DFT results

Q: What does PBEsol give for Na2SrSeS [P-3m1] (4 + 4 superlattice)?
A: The volume is 25.6 Å³/atom.

Q: What does HSE06+D3 give for H2 In2 S1 Se1 [P1] (1/1 superlattice)?
A: The hole mass (harmonic mean over directions) is 2.687 m_e.

Q: What does HSE06 give for Ce1 O4 Sn1 [R-3m] (1/1 superlattice)?
A: The bulk modulus is 216 GPa.

Q: What does r2SCAN give for Hf2ZrTaW4Si4 [Amm2] (1 + 1 superlattice)?
A: The density is 12.86 g/cm³, the mean distance to the nearest neighbour is 2.589 Å, the lattice constant a is 8.843 Å, the lattice constant b is 5.084 Å, the lattice constant c is 8.482 Å and the mean distance from Ta to its 15 nearest neighbours is 2.990 Å.

Q: What does SOGGA give for Cd1 Cs1 La1 S3 [Cmcm]?
A: The energy of formation is -1.45 eV/atom.

Q: What does HSE12 give for Fe1 Hf3 Se2 Zr3 [P31m] (2/2 superlattice)?
A: The calculated band gap is 0.00 eV.

Task: estimate the rMS-RPBEl result for Ag1 Rh2 [P-3m1].
Answer: volume 14.8 Å³/atom

Q: What does r2SCAN give for Hf4 V1 [C2/m]?
A: The net moment is 0.43 μB/atom.

Task: estimate the EAM (force field) result for Co8 Mo1 Pt2 W1 [P-4m2] (1/1 superlattice).
Answer: volume 12.6 Å³/atom

Q: What does PBEsol+DMFT give for CrFeIr2 [Pmm2] (1 + 1 superlattice)?
A: The largest lasting moment of a d shell in the paramagnet is 0.464 μB, the largest instantaneous moment of a d shell is 2.022 μB and the mass enhancement of the quasiparticles is 1.376.

Q: What does PBEsol+SOC give for Al1 Co4 Ge1 Mn2 [P4/mmm] (1/1 superlattice)?
A: The density of states within about 0.4 eV of the Fermi level is 0.485 states/eV per atom, the largest spin moment on one atom is 2.803 μB and the largest orbital moment on one atom, in size is 0.021 μB.

Q: What does rSCAN give for As1 Ga2 In2 P2 Sb1 [C2] (1/1 superlattice)?
A: The energy of formation is -0.34 eV/atom.

Q: What does RPA@r²SCAN give for Ge2 Hf1 Ti2 Zr1 [P4mm] (1/1 superlattice)?
A: The energy of formation is -0.74 eV/atom.

Q: What does vdW-DF-cx give for Ni3 W1 [P4/mmm]?
A: The density of states within about 0.4 eV of the Fermi level is 1.501 states/eV per atom.

Q: What does r2SCAN give for NbSnAs [P4/nmm]?
A: The lattice constant a is 3.836 Å, the lattice constant c is 8.135 Å, the density is 7.950 g/cm³, the mean distance to the nearest neighbour is 2.716 Å and the mean distance from Sn to its 8 nearest neighbours is 2.835 Å.

Q: What does r²SCAN+D3(BJ) give for La1 Si1 Zr2 [Cmcm] (remark: doubtful: it includes the strain energy of another functional's geometry)?
A: The energy of formation is -0.47 eV/atom.

Task: estimate the PET-OMat-S (machine-learned potential) result for Bi1 Cd1 In1 Se1 [R3m].
Answer: bulk modulus 34 GPa

Q: What does PET-OMat-S (machine-learned potential) give for Ge1 Ir3 Si1 [P2/c] (2/2 superlattice)?
A: The shear modulus (Hill average) is 81.93 GPa, the Young's modulus (Hill average) is 218.4 GPa, the Poisson's ratio (Hill average) is 0.333, the longitudinal speed of sound in a polycrystal is 4.686 km/s, the transverse speed of sound in a polycrystal is 2.345 km/s and the elastic Debye temperature is 316.9 K.

Q: What does PBEsol give for Cu4 La1 Mg2 Sm1 [P-6m2] (1/1 superlattice)?
A: The energy of formation is -0.11 eV/atom.

Q: What does TM give for Fe3 W1 [Cmcm]?
A: The net moment is 1.42 μB/atom.

Q: What does r2SCAN give for TaMoRu2Si2 [Pmm2] (2 + 2 superlattice)?
A: The mean distance from Ta to its 14 nearest neighbours is 2.817 Å.

Q: What does PBEsol give for Al1 Cu1 N1 Sr1 [P4/nmm]?
A: The energy of formation is -0.54 eV/atom.

Task: estimate the MVS result for Co1 La2 Ni1 [P-3m1] (1/1 superlattice).
Answer: density of states within about 0.4 eV of the Fermi level 0.778 states/eV per atom

Q: What does r2SCAN give for Ba1 Ga3 Si1 [I4mm]?
A: The volume is 21.9 Å³/atom.

Q: What does PBEsol give for As1 Gd2 O8 V1 [I-4m2] (1/1 superlattice)?
A: The volume is 13.5 Å³/atom.

Task: estimate the PBEsol result for K4Sn2Ge2As2SbP [Cm] (1 + 1 superlattice).
Answer: energy of formation -0.30 eV/atom

Q: What does PBEsol give for K1 O2 Rb1 [C2/m] (2/2 superlattice)?
A: The calculated band gap is 2.29 eV.

Task: estimate the PBEsol result for C3 Nb1 Ti1 W2 [Cm] (1/1 superlattice).
Answer: volume 11.4 Å³/atom

Experiment gives Bi2O3 (alpha, monoclinic, P21/c) a bulk modulus of 85.4 GPa (powder, 300 K, high-pressure synchrotron XRD).
Task: estimate the BLYP result for bismuth oxide (Bi2O3) [P-3m1].
Answer: bulk modulus 110 GPa

Task: estimate the LDA result for Ta4MoWFe2 [P4/mmm] (2 + 2 superlattice).
Answer: volume 14.8 Å³/atom

Q: What does vdW-DF-cx give for Cr1 V4 [R-3m] (remark: doubtful: it includes the strain energy of another functional's geometry)?
A: The energy of formation is -0.03 eV/atom.

Task: estimate the PBEsol result for Au1 Cd2 Co2 Rh1 Ta2 [P-4m2] (2/2 superlattice).
Answer: density 13.71 g/cm³, mean distance to the nearest neighbour 2.695 Å, lattice constant a 4.116 Å, lattice constant c 14.37 Å, mean distance from Rh to its 12 nearest neighbours 2.765 Å and mean distance from Au to its 12 nearest neighbours 2.818 Å